First-principles data

Calculations on Cu3Ag2Cd (Cmmm) with MACE-MPA-0 (machine-learned potential) (remark: doubtful: it relaxed to a cell whose proportions differ from the given one's by over 8%) yield a volume of 15.5 Å³/atom.
With DFT (r2SCAN), we obtain for Rb2TeCl4Br2 (I4/mmm) a volume of 32.3 Å³/atom.
Calculations on Mg3Y3Ir2Au (P-62m) with DFT (r2SCAN) yield a volume of 21.1 Å³/atom.
Calculations on Pt5PbP (P4/mmm) with DFT-PBEsol yield a volume of 16.2 Å³/atom.
Calculations on Ti2Pd3Au4 (C2/m) with hybrid DFT (HSE06) yield a volume of 15.9 Å³/atom.
With DFT-PBEsol, we obtain for Pb2CdS2Se (P1) (remark: doubtful: it relaxed to a cell whose proportions differ from the given one's by over 8%) a volume of 25.6 Å³/atom.
With DFT (r2SCAN), we obtain for Ba3AuAg3 (C2/m) a volume of 33.3 Å³/atom.
With PET-OMat-S (machine-learned potential), we obtain for Ba2In (Pnma) a volume of 45.2 Å³/atom.
With DFT (r2SCAN), we obtain for Ta2W3 (Fmmm) a volume of 16.6 Å³/atom.
With DFT (LDA), we obtain for K2NaP (P63mc) a volume of 29.1 Å³/atom.
Calculations on Pd5Sn (R32) with DFT-PBEsol yield a volume of 15.3 Å³/atom.
With r²SCAN+SOC, we obtain for Mo5Ag (C2/m) a volume of 15.9 Å³/atom.
Calculations on CsAu2As (Cmcm) with DFT-PBEsol yield a volume of 32.5 Å³/atom.
With mBEEF, we obtain for Rb2WClI5 (I4mm) a volume of 41.3 Å³/atom.
With DFT-PBEsol, we obtain for Mg2Mo4NiRh5 (I4/mmm) a volume of 14.2 Å³/atom.
With DFT-PBEsol, we obtain for Rb6TaNbSe6Te2 (Cm) a volume of 36.5 Å³/atom.
Experimentally, SrZn2 (Imma) has a volume of 24.28 Å³/atom (diffraction). With r²SCAN+D3(BJ), we obtain for SrZn2 (P63/mmc) a volume of 21.6 Å³/atom.
With MACE-MPA-0 (machine-learned potential), we obtain for BaTiP2 (P4/nmm) a volume of 25.5 Å³/atom.
Calculations on MoPtPdNi (P4mm) with DFT-PBEsol yield a volume of 13.7 Å³/atom.
Calculations on Ta3V3Si2 (R32) with DFT (LDA) yield a volume of 14.2 Å³/atom.
Calculations on LaLu3O4Bi4S8 (I4mm) with r²SCAN+D3(BJ) yield a volume of 21.3 Å³/atom.
Calculations on BiSb7 (R3m) with PET-OMAD-S (machine-learned potential) yield a volume of 30.5 Å³/atom.
Calculations on Hf3Zn2In (P4/mmm) with PET-OMat-S (machine-learned potential) yield a volume of 19.3 Å³/atom.
With PET-OMAD-S (machine-learned potential), we obtain for Ti4Pd2Si3Ge (Amm2) a volume of 14.7 Å³/atom.